First-principles data

r²SCAN run on CdZn2Te3 (Cc) finished: static εr = 10.7
r²SCAN run on Sc6In2N (Fm-3m) finished: ρ = 4.67 g cm⁻³, decomposition energy (negative if stable) = 44 meV atom⁻¹, E_coh per atom = 4.58 eV/atom, DOS at the Fermi level = 0.82 per eV per atom
full matrix elements in PBEsol, on HSE06's bands run on Al₂Ca₃P₄ (C2/c, #15) finished: electron mobility calculated with full electron–phonon matrix elements = 36 cm²/(V s), μp (full-matrix-element calculation) = 99 cm²/(V s)
r2SCAN+rVV10 run on wurtz-stannite SnCdLi₂S₄ finished: BTE-calculated LTC along the a axis at 300 K using r2SCAN = 7.47 W/(m·K), lattice contribution to the thermal conductivity along b at 300 K (Boltzmann transport, r2SCAN meta-GGA) = 3.13 W/(m·K), κph ∥ c (300 K, BTE, r2SCAN) = 5.33 W/(m·K), thermal-conductivity-weighted median phonon mean free path at 300 K from r2SCAN BTE calculations = 85.2 nm, isotopically pure average lattice thermal conductivity at 300 K (r2SCAN, BTE) = 5.46 W/(m·K), four-phonon contribution to the total scattering rate of heat-carrying phonons at 300 K (BTE, r2SCAN) = 13.1 %
r²SCAN run on CuTbS₂ (P2₁/c, #14) finished: bulk elastic modulus = 88 GPa
harmonic phonons in HSE06 (as a correction to r2SCAN's) run on RbSF5 (Pnma) (remark: relaxed again to an a axis 7% longer than its try's) finished: wavenumber of the lowest-lying q = 0 optical phonon at the HSE06 level (negative for an unstable mode) = 27 1/cm, highest zone-centre mode wavenumber from HSE06 neglecting LO/TO splitting = 823 1/cm, lowest phonon frequency at cell-doubling wavevectors (HSE06, negative if imaginary) = 17.7 1/cm, frequency of the most unstable phonon mode in HSE06 (negative, or 0 if all modes are stable) = 0 1/cm, phonon ω_max (HSE06) = 823 1/cm, average phonon frequency (HSE06) = 285 1/cm
r2SCAN+D4 run on BiSc3Te2 (R-3m) finished: average volume per atom = 25.9 A^3/atom
r²SCAN run on Nb₄Ag₂O₁₁ (Cc, #9) finished: bulk elastic modulus = 146 GPa
HSE06 run on Tl2Ag2HfTe4 (C222) finished: net magnetic moment μ = 0.00 μ_B/atom
HSE06 run on monazite-type calcium sulfate (P2₁/c, #14) finished: calculated band gap = 8.21 eV
r2SCAN+DMFT at 600 K with a fixed double counting, paramagnetic, with an assumed rate for phonons run on Fe₁₇Re₁₂ (I-43m, #217) finished: ρ(T = 600 K) calculated within DMFT = 117 uOhm cm, S (DMFT, 600 K) = 2.4 uV/K
PBEsol run on AgCu₄Zr (F-43m, #216) finished: modulus of rigidity = 72 GPa, tensile modulus = 187 GPa
strained cells' stresses (r2SCAN+rVV10) run on Sn₂SeS (Pmc2₁, #26), temperature: 600, bands: hse06, carriers: electrons, doping: 19 finished: input longitudinal modulus for the AMSET calculation = 59 GPa
r²SCAN run on BaCaFeN2 (C2/m) finished: ΔEf = -0.76 eV/atom
HSEsol run on Ag₂S (silver sulfide) (Cmcm, #63) (remark: without LO-TO splitting) finished: highest Γ-point phonon frequency = 319 1/cm
HSE06 run on KSrLaWO6 (P42/nnm) finished: calculated band gap = 4.03 eV
r2SCAN+rVV10 run on MgZnS2 (Pna21) finished: ρ = 3.06 g cm⁻³, decomposition energy (negative if stable) = 37 meV atom⁻¹, E_coh per atom = 3.70 eV/atom
r²SCAN run on Sn₂Pd₈Ge (P4/mmm, #123) finished: calculated band gap = 0.00 eV
r2SCAN+rVV10 run on Mg₄Sr₃Ge₄ (Immm, #71) finished: modulus of rigidity = 41 GPa, tensile modulus = 97 GPa
r2SCAN, harmonic run on LuAlO3 (Pnma) finished: lowest Γ-point optical phonon frequency (r2SCAN, negative if imaginary) = 97 1/cm, highest zone-centre mode frequency from r²SCAN, neglecting LO–TO splitting = 728 1/cm, lowest cell-doubling phonon frequency (r2SCAN, negative if imaginary) = 82 1/cm, phonon ω_min (r2SCAN, negative if imaginary, else 0) = 0 1/cm, maximum phonon frequency (r2SCAN) = 758 1/cm, mean vibrational frequency from the r²SCAN functional = 402 1/cm
r2SCAN+U run on InMnLaO₅(111) surface (Pbam, #55) finished: E_surf = 1.28 J/m^2
r²SCAN run on Fe₆SiB₂ (P-62m, #189) finished: ΔEf = -0.10 eV/atom
r2SCAN+rVV10 run on CuGeON (Pmc21) finished: modulus of rigidity = 48 GPa, tensile modulus = 119 GPa
r²SCAN run on ScO₂ (scandium dioxide) (C2/m, #12) finished: calculated band gap = 3.93 eV
r2SCAN+U, Reuss's bound at 300 K run on antifluorite sodium oxide finished: Reuss-averaged bulk modulus at 300 K from r2SCAN with a Hubbard U correction = 47.3 GPa [lab value: bulk modulus = 55.6 GPa (synchrotron powder X-ray diffraction in a diamond anvil cell)]
r²SCAN run on InMoO4 (Cmmm) finished: calculated Eg (direct) = 0.87 eV, calculated fundamental gap including spin–orbit effects = 0.67 eV
r²SCAN run on VLiK₂O₄ (C2/m, #12) finished: bulk elastic modulus = 41 GPa
r²SCAN run on Zr2NiRu (Fm-3m) finished: ρ = 8.38 g cm⁻³, decomposition energy (negative if stable) = 107 meV atom⁻¹, E_coh per atom = 6.06 eV/atom, DOS at the Fermi level = 0.72 per eV per atom
r²SCAN run on CuPt₆Mn (Fm-3m, #225) finished: spontaneous magnetization = 0.00 T, abs(P(EF)) = 0.00 %
r²SCAN run on FeMn₂CaSr₃O₁₀ (I4mm, #107) finished: ΔEf = -2.57 eV/atom
r²SCAN run on Zr₄C₂O (C2/m, #12) finished: average volume per atom = 14.5 A^3/atom
r²SCAN run on SnInSc (Cmcm, #63) finished: modulus of rigidity = 42 GPa, tensile modulus = 104 GPa